Formula, Symmetry, Functional, Cell volume per atom [Å³ per atom], measured
BiIn2O2F5, "Cmc2_1, no. 36", r2SCAN+rVV10, 12.9, -
Pb2Y2O7, "Fd-3m, no. 227", HSE06, 13.6, -
Nd4SnBiON, Pmn21, SCAN, 27.5, -
Ta3W4C2, "I4/mmm, no. 139", r²SCAN, 14.2, -
PbSnF8, "C2/m, no. 12", r2SCAN+rVV10, 12.7, -
CeNi3, "Pm-3m, no. 221", r2SCAN+rVV10, 14.0, CeNi3 (P63/mmc): volume 14.67 Å³/atom (diffraction)
GdAl23Ge6O48, "Pm, no. 6", r²SCAN, 10.0, -
CsPr3Ru6Ir2Si6As2, P-4m2, r²SCAN, 19.3, -
SrLaInSeS3, "Pmc2_1, no. 26", r2SCAN+rVV10, 25.6, -
In2(CN2)3, "C2/m, no. 12", r2SCAN+rVV10, 13.8, -
Pb2Lu17Ta5O42, "P1, no. 1", HSEsol, 12.6, -
CsCaDySe3, "P2_1/c, no. 14", r²SCAN, 30.6, -
Ru3Al2Si3, "P-4n2, no. 118", r2SCAN+rVV10, 13.7, -
ScHf3N4, "P6_3/mmc, no. 194", r²SCAN, 11.5, -
chalcopyrite silver gallium selenide, -, r2SCAN+rVV10, 24.5, volume 24.42 Å³/atom (diffraction)
Ba2SrTeO6, I4/m, r2SCAN+rVV10, 15.7, -